Dy2InGe2 (P4/mbm): theory against experiment

Volume. Calculations give 22.99 Å³/atom with PBE and 22.51 Å³/atom with r²SCAN. In the lab it is 22.20 Å³/atom (120 K, diffraction).